DFT results

Q: What does DFT-r2SCAN give for BiSc$_2$S in No. 12?
A: The lattice parameter a is 6.756 Å, the lattice parameter b is 3.901 Å, the cell length c is 7.029 Å, the density is 6.263 g/cm^3, the average nearest-neighbor distance is 2.731 Å and the mean nearest-neighbour (NN) distance of bismuth for a coordination number of 6 is 2.964 Å.

Q: What does DFT-PBEsol give for Ba2SbCl in R-3m?
A: The stiffness matrix element C13 is 17.31 GPa, the stiffness matrix element C33 is 21.52 GPa, the stiffness matrix element C44 is 18.11 GPa, the Poisson's ratio (Voigt–Reuss–Hill average) is 0.259, the polycrystalline P-wave velocity is 2.914 km s⁻¹ and the transverse wave speed c$_T$ in a polycrystalline solid is 1.663 km s⁻¹.

Task: estimate the DFT-HSE06 result for TiCd$_2$Se$_2$S$_2$ in No. 42.
Answer: theoretical min. direct gap 2.612 eV

Q: What does DFT-HSE06 give for Lu$_3$LaS$_4$TeSe in No. 1?
A: The average volume per atom is 29.1 A^3/atom.

Q: What does DFT-r2SCAN give for AuIr$_2$ in No. 139?
A: The basal-plane ρλ is 7.274 10⁻¹⁶ Ω m² and the ρ$_{0λ}$ along c is 8.271 10⁻¹⁶ Ω m².

Task: estimate the PET-OMat-S (machine-learned potential) result for ordered In$_{0.5}$Ga$_{0.5}$As$_{0.25}$P$_{0.75}$ in No. 6.
Answer: enthalpy of formation -0.30 eV atom⁻¹

Task: estimate the DFT-PBEsol result for ZnBaO$_2$ in No. 152.
Answer: enthalpy of formation -2.10 eV atom⁻¹

Q: What does DD-r²SCANH give for LaPbSbO6 in P312?
A: The theoretical min. direct gap is 4.793 eV.

Task: estimate the PET-OMat-S (machine-learned potential) result for PdTaGe$_2$ in No. 129.
Answer: stiffness matrix element C44 64.80 GPa, Poisson's ratio (Voigt–Reuss–Hill average) 0.404, polycrystalline P-wave velocity 4.132 km s⁻¹, transverse wave speed c$_T$ in a polycrystalline solid 1.658 km s⁻¹ and θ$_D$ from the mean sound velocity 220.2 K

Q: What does DFT-HSE06 give for TaHfAlO$_6$ in No. 102 (in the unit cell of ScHfTaO$_6$)?
A: The theoretical min. direct gap is 4.396 eV.

Q: What does DFT-PBEsol give for Al$_3$Ga$_2$S$_8$ in No. 12?
A: The theoretical bandgap is 0.00 eV.

Task: estimate the DFT-r2SCAN result for CsNa2BiBr6 in R3 (-2.4% biaxial strain in the (0001) plane).
Answer: softest optical mode frequency at q = 0 (negative if unstable) 31.03 cm^-1, average electronic part of the relative permittivity 3.287, polarization-averaged long-wavelength refractive index 1.813 and optical anisotropy Δn (n$_e$ − n$_o$) -0.012

Q: What does DFT-PBEsol give for RhPd$_5$V$_2$ in No. 139?
A: The transverse wave speed c$_T$ in a polycrystalline solid is 3.073 km s⁻¹ and the θ$_D$ from the mean sound velocity is 424.5 K.

Task: estimate the DFT-HSE06 result for SrO$_2$ in No. 205.
Answer: theoretical bandgap 5.25 eV

Q: What does HSE06+D3 give for SiCl$_3$ in No. 148 (4 GPa)?
A: The average volume per atom is 23.7 A^3/atom.

Task: estimate the DFT-r2SCAN result for NbW$_4$ in No. 2.
Answer: electronic DOS in a window of about ±0.4 eV centered on the Fermi energy 0.389 states/eV per atom and highest Gamma-point phonon wavenumber of the calculated cell 278.2 cm^-1

Q: What does DFT-r2SCAN give for Fe6SnPb5 in Imm2?
A: The density is 10.22 g/cm^3, the average nearest-neighbor distance is 2.724 Å, the lattice parameter a is 5.475 Å, the lattice parameter b is 9.322 Å, the cell length c is 9.486 Å and the mean nearest-neighbour (NN) distance of tin for a coordination number of 6 is 2.772 Å.

Task: estimate the DFT-r2SCAN result for ZrPbO$_3$ in No. 11 (12 GPa).
Answer: low-frequency dielectric constant 24.2
When ZrPbO3 (Pbam) at ambient pressure is measured, the static permittivity is 110 (ceramic, 293 K, at 1 MHz).

Q: What does PET-OMAD-S (machine-learned potential) give for La$_2$Pd$_2$PBiO$_2$ in No. 99 (2.5 GPa)?
A: The average volume per atom is 18.4 A^3/atom.

Task: estimate the GFN1-xTB (tight binding) result for AlGa$_5$As$_6$ in No. 156.
Answer: average volume per atom 23.6 A^3/atom

Task: estimate the DFT (LDA) result for ordered Sc$_3$Si$_{0.5}$Ge$_{0.5}$C in No. 225 ((001)-plane biaxial strain: +1.6%).
Answer: electronic DOS in a window of about ±0.2 eV centered on the Fermi energy 0.494 states/eV per atom, E$_{strained}$ − E$_{unstrained}$ 7.876 meV/atom and mean in-plane normal stress in the tension-positive convention 4.594 GPa

Task: estimate the SevenNet-l3i5 (machine-learned potential) result for wurtzite HgTe in P63mc.
Answer: average volume per atom 37.0 A^3/atom
When HgTe (F-43m) is measured, the volume is 34.01 Å³/atom (diffraction).

Q: What does DFT-r2SCAN give for B2 AlRu?
A: The electronic DOS in a window of about ±0.2 eV centered on the Fermi energy is 0.760 states/eV per atom, the average band velocity magnitude at E$_F$ is 5.822 10⁵ m/s, the isotropic shear modulus μ (Hill approximation) is 118.4 GPa, the VRH Young's modulus is 302.0 GPa, the stiffness matrix element C11 is 351.2 GPa and the stiffness matrix element C12 is 159.7 GPa.
Measurements on it find a shear modulus of 106 GPa (polycrystal, experimental column of Table 8) and a Young's modulus of 267 GPa (B2).

Q: What does HISS give for Mg$_3$Ba$_3$AsN$_2$H$_3$ in No. 146?
A: The average electron effective mass is 0.51 mₑ.